## orthorhombic NiGe (space group Pnma), -1% biaxial strain in the (001) plane
DFT-PBE results
calculated VBM–CBM gap: 0.00 eV

## wurtzite InN, under +3.6% shear between [0001] and [1-100]
DFT-PBEsol results
mean distance to the closest neighbouring atom: 2.154 Å
shortest In nearest-neighbour distance: 2.154 Å
longest In bond length in the first coordination shell: 2.166 Å

## Ga6PAs5 (space group No. 156)
DFT-PBEsol results
volume per atom: 22.2 Å^3/atom

## B2 TiCu
DFT-PBEsol results
density of electronic states g(E) within roughly 0.2 eV on either side of the Fermi level: 1.855 states/eV per atom
average electron speed at the Fermi level: 2.021 10⁵ m/s
C11: 141.7 GPa
C12: 145.6 GPa
C44: 54.42 GPa
VRH shear modulus G: 20.13 GPa

## SnGe7SSe7 (space group No. 6)
rVV10 results
remark: doubtful
electron effective mass: 0.89 m_e

## Mg2HgSeTe2 (space group No. 119)
MACE-MPA-0 (machine-learned potential) results
enthalpy of formation: -0.74 eV per atom

## BiSbTe3 (space group No. 160), under an applied pressure of 4.5 GPa
HSEsol results
calculated minimum direct energy gap: 0.162 eV

## D022 TiAl3 (space group I4/mmm), at 1.5 GPa
DFT-PBEsol results
lowest Γ-point phonon frequency excluding acoustic modes (imaginary reported as negative): 206.9 cm⁻¹

## AuGaF4 (space group No. 65)
PET-MAD-S 1.6+D3(BJ) (machine-learned potential) results
remark: without LO-TO splitting
maximum zone-center phonon frequency (no LO-TO splitting): 573 cm⁻¹

## Ni3Sb (space group No. 221)
SevenNet-l3i5 (machine-learned potential) results
enthalpy of formation: -0.16 eV per atom
observed: Ni3Sb (δ, Pmmn): formation enthalpy = -75.3 kJ/mol

## Ba2HfTiSe6 (space group No. 164), uniaxial strain ε = +3% along [0001]
DFT-PBEsol results
a: 6.989 Å
cell length c: 6.272 Å
crystal density: 6.101 g/cm^3
mean distance to the closest neighbouring atom: 2.765 Å
shortest Ba nearest-neighbour distance: 3.496 Å
longest Ba bond length in the first coordination shell: 3.837 Å

## KTl2NiF6 (space group C2/m)
PBE+U results
largest local magnetic moment (spin contribution): 2.330 μB

## NaNO3 (space group No. 160)
PET-MAD-S 1.6+D3(BJ) (machine-learned potential) results
volume per atom: 11.5 Å^3/atom
observed: NaNO3 (R-3c): volume = 12.28 Å³/atom (diffraction)

## CsCl-type LaAg (space group Pm-3m)
DFT (LDA) results
volume per atom: 25.5 Å^3/atom
observed: volume = 26.58 Å³/atom (diffraction)

## face-centered cubic Pd
DFT-PBEsol results
density of electronic states g(E) within roughly 0.2 eV on either side of the Fermi level: 2.120 states/eV per atom
average electron speed at the Fermi level: 2.954 10⁵ m/s
VRH shear modulus G: 53.61 GPa
polycrystalline Young's modulus (Hill): 147.9 GPa
C11: 245.0 GPa
C12: 183.2 GPa
observed: shear modulus = 48 GPa (polycrystal, 298 K), Young's modulus = 117 GPa (99.5% purity), C11 = 227 GPa (single crystal), C12 = 176.04 GPa (fcc, single crystal, 300 K, adiabatic)

## Mn3CoN (space group No. 160)
DFT-PBE results
volume per atom: 10.9 Å^3/atom

## HfSi2C3 (space group No. 186)
DFT-PBEsol results
remark: doubtful: it includes the strain energy of another functional's geometry
enthalpy of formation: -0.04 eV per atom

## Fe2CoPt3Ni2 (space group No. 65)
EAM (force field) results
VRH shear modulus G: 49.59 GPa
polycrystalline Young's modulus (Hill): 137.2 GPa
polycrystalline Poisson's ratio ν (Hill average): 0.383
longitudinal wave speed cL in a polycrystal: 4.202 km s⁻¹
isotropic aggregate VS: 1.828 km s⁻¹
θD from elastic constants: 266.9 K

## Sr2TiNbO6 (space group No. 87), under biaxial strain of +1% in the (001) plane
DFT-PBE results
a: 5.703 Å
cell length c: 7.976 Å
crystal density: 5.274 g/cm^3
mean distance to the closest neighbouring atom: 2.150 Å
shortest Nb nearest-neighbour distance: 2.005 Å
longest Nb bond length in the first coordination shell: 2.027 Å

## As2Te3 (space group No. 12), uniaxial strain ε = +0.8% along [100]
HSE06@PBE results
calculated VBM–CBM gap: 0.53 eV
observed: unstrained As2Te3 (alpha, monoclinic, C2/m): band gap = 0.46 eV

## NaI (space group No. 65)
PBE+D3(BJ) results
relative permittivity εr (electronic contribution, averaged over directions): 3.565
static refractive index n(0) averaged over directions: 1.888
observed: NaI (Fm-3m): electronic permittivity = 3.08, refractive index = 1.76 (at 660 nm)

## Mg2Sn2S3Se (space group No. 8)
DFT-PBEsol results
volume per atom: 21.5 Å^3/atom

## Sn2Sb2Te5 (space group No. 160), under biaxial strain of -1% in the (0001) plane
DFT (LDA) results
volume per atom: 31.3 Å^3/atom

## ZnMn2O4 (space group No. 74), under biaxial strain of -0.5% in the (001) plane
DFT-PBE results
largest local magnetic moment (spin contribution): 4.067 μB